Calculated properties

Experiment gives C2HgN2S2 (C2/m) a volume of 20.12 Å³/atom (diffraction). We ran r²SCAN+D4 on C2HgN2S2 [C2/m] and found that its mean atomic volume is 19.4 Å³/atom.
When Ti2NiSi2 [P4/mbm] is calculated with TM, the mean atomic volume is 13.6 Å³/atom.